Simulation summary

At the r2SCAN level, Mg4SSe2Te [C222] shows a lattice constant a of 5.980 Å, a lattice parameter b of 18.05 Å, a length of lattice vector c of 11.96 Å, a crystal density of 3.203 g/cm³, an average nearest-neighbour interatomic distance of 2.539 Å and a shortest S–X distance (X in the first shell) of 2.470 Å. At the HSE06 level, Li2MnCl4 [I-42m] (spins 120° spiral) shows a calculated bandgap of 5.95 eV. At the HSE06 level, the Zr-Ir-Ga compound Zr2IrGa3 [R-3m] (remark: doubtful: it includes the strain energy of another functional's geometry) shows a formation energy of -0.75 eV per atom. At the r2SCAN level, the V-Cu compound VCu3 [P63/mmc] (remark: not the ground state) shows an atomic volume of 12.4 A^3/atom. At the r2SCAN level, CrWN2 [Pmm2] (+1.6% biaxial strain in the (001) plane) shows an atomic volume of 9.4 A^3/atom. At the MACE-MPA-0 (machine-learned potential) level, ScSbRu2O6 [C2/m] shows a softest optical mode frequency at q = 0 (negative if unstable) of -283.2 cm^-1. According to MN15, C4H8CuN2O4 [P21/c] has a maximum site-projected spin moment of 0.680 μB. According to MACE-MPA-0 (machine-learned potential), Pb2TaO4 [I4/mmm] (remark: without LO-TO splitting) has a highest phonon wavenumber at q = 0 (without LO–TO splitting) of 515 cm^-1. At the r2SCAN level, the Pt-Pd-Cu compound Pt2Pd3Cu [P4/mmm] (ε = +1.6% along [100], all other strain components zero) shows an average nearest-neighbour interatomic distance of 2.693 Å, a shortest Cu–X distance (X in the first shell) of 2.620 Å and a d_max from Cu to its first coordination shell of 2.810 Å. At the PBEsol level, iridium germanide (IrGe4) [P3121] (-3% biaxial strain parallel to (0001)) shows a calculated bandgap of 0.00 eV. At the r2SCAN level, Zn2CdHg2Se2Te3 [P1] (ordered, space group P1, 59% unlike pairs) shows an electron band mass of 0.05 m0. At the optPBE-vdW level, the Sc-Rh-Cu compound Sc5Rh4Cu [P4/mmm] ([100], [001] shear strain component = +3%) shows a DOS near EF (about ±0.2 eV) of 0.455 states/eV per atom, a strain energy of 2.400 meV per atom and a shearing stress of 1.536 GPa. At the rVV10 level, the Ti-Cu-In compound Ti3Cu2In3 [P-62m] ((0001) plane strained biaxially by +1.6%, remaining dimensions unchanged) shows a calculated bandgap of 0.00 eV. At the HSE06 level, sodium aluminum arsenide (Na2Al2As3) [P21/c] (+2.4% biaxial strain parallel to (010)) shows an atomic volume of 23.7 A^3/atom. Experimentally, unstrained Na2Al2As3 (P21/c) has a volume of 22.70 Å³/atom (diffraction). According to r2SCAN, hexagonal diamond Si [P63/mmc] (+0.75% shear strain between [11-20] and [0001]) (remark: doubtful) has an electron band mass of 0.27 m0. Experiment gives unstrained Si (phase not stated) an electron mass of 0.19 m_e (lowest value of the anisotropic mass). According to r2SCAN, YSc2In2N5 [R3m] (+0.75% uniaxial strain along [0001]) has an electron band mass of 0.58 m0.